Calculated properties

cubic ordered Cd0.75Zn0.25Se (space group P-43m) by SevenNet-0 (machine-learned potential) -> volume 28.3 Å³/atom
cubic Na3ScI6 (sodium scandium iodide) (space group Fm-3m) by PBE -> volume 42.5 Å³/atom
monoclinic Al4B3P7 (space group Cm) by LDA -> volume 16.1 Å³/atom
rhombohedral Ga2Se2Te (space group R3m) by PBE+D3(BJ) -> volume 22.9 Å³/atom [measured: Ga2Se2Te (I41md): volume 28.26 Å³/atom (diffraction)]
Ruddlesden–Popper Cl2Co2O5Sr3 by MACE-MPA-0 (machine-learned potential) -> volume 16.5 Å³/atom [measured: volume 15.33 Å³/atom (diffraction)]
hcp copper (space group P6_3/mmc), ε_biax = +2% in the (0001) plane by GFN1-xTB (tight binding) -> volume 14.2 Å³/atom [measured: unstrained Cu (Fm-3m): volume 11.81 Å³/atom (diffraction)]
monoclinic Au-Cu-Sn compound Au5Cu3Sn8 (space group P2/m) by vdW-DF2 -> volume 26.1 Å³/atom
VWO5 (space group Pmm2), +1.5% biaxial strain in the (001) plane by PET-OMat-S (machine-learned potential) -> volume 13.7 Å³/atom
orthorhombic Pb3ZrNb2O9 (lead zirconium niobium oxide) (space group Cmmm), ε_biax = +1.6% in the (001) plane by PET-OMat-S (machine-learned potential) -> volume 14.5 Å³/atom
rhombohedral Co-Au-In-Al compound CoAuIn2Al2 (space group R-3m) by r²SCAN -> volume 19.3 Å³/atom
orthorhombic ZnNi2O4 (zinc nickel oxide) (space group Imma), uniaxial [100] strain of -1.5% by MACE-MPA-0 (machine-learned potential) (remark: doubtful) -> volume 10.3 Å³/atom
C14 CaMg2 by PBE -> volume 28.2 Å³/atom [measured: volume 28.74 Å³/atom (293 K, diffraction)]
FeAl (space group Pm-3m) by PBEsol -> volume 11.5 Å³/atom [measured: volume 12.32 Å³/atom (diffraction)]
monoclinic Ga7P4Sb3 (space group Cm), ε_biax = -1.5% in the (001) plane by PET-MAD-S 1.6 (machine-learned potential) -> volume 23.1 Å³/atom
rhombohedral Y3LuO6 (yttrium lutetium oxide) (space group R3), ε_biax = +3.6% in the (0001) plane by SevenNet-0 (machine-learned potential) -> volume 15.1 Å³/atom
Pd5Pb3 (space group Pbam) by PBE -> volume 19.6 Å³/atom
cubic VPtSi (vanadium platinum silicide) (space group F-43m) by PBEsol -> volume 16.0 Å³/atom
tetragonal C5PbSi4 (space group I-4m2) by PBEsol -> volume 11.6 Å³/atom
WZ gallium(III) arsenide by PBEsol+D3(BJ) -> volume 22.6 Å³/atom [measured: GaAs (F-43m): volume 22.59 Å³/atom (diffraction)]
wurtzite InN (space group P63mc) by PBEsol -> volume 15.5 Å³/atom [measured: volume 15.39 Å³/atom (diffraction)]
triclinic C2CuN2S2 (space group P-1) by vdW-DF-cx -> volume 16.7 Å³/atom [measured: volume 17.25 Å³/atom (300 K, diffraction)]
tetragonal La2ScAlO6 (lanthanum scandium aluminum oxide) (space group P4/mmm) by PBEsol -> volume 11.9 Å³/atom
trigonal EuGeN2 (space group P3m1), ε_biax = +2% in the (0001) plane by PBEsol -> volume 15.6 Å³/atom
Pd5PbSn (space group R3m) by PBE -> volume 18.4 Å³/atom
cubic Cs2MoTlF6 (cesium molybdenum thallium fluoride) (space group Fm-3m) by PBE -> volume 21.9 Å³/atom [measured: volume 20.72 Å³/atom (diffraction)]
orthorhombic Pt3PdSi4 (platinum palladium silicide) (space group Pmc2_1) by PBEsol -> volume 14.8 Å³/atom
orthorhombic Ni3Zn3GaSb (nickel zinc gallium antimonide) (space group Amm2), pressure: 12 GPa by PBEsol -> volume 12.4 Å³/atom
hexagonal TaTiN2 (tantalum titanium nitride) (space group P-6m2) by PBE -> volume 10.4 Å³/atom
trigonal MoReS3Se (space group P3m1), ε_biax = +3% in the (0001) plane by PBE+D3(BJ) -> volume 18.1 Å³/atom
cubic Laves phase Pd2Sr by LDA -> volume 19.0 Å³/atom [measured: volume 19.97 Å³/atom (diffraction)]
LaGe (space group Cmcm) by PBE -> volume 30.0 Å³/atom
KAgCl2 (space group P-3m1) by SCAN -> volume 25.2 Å³/atom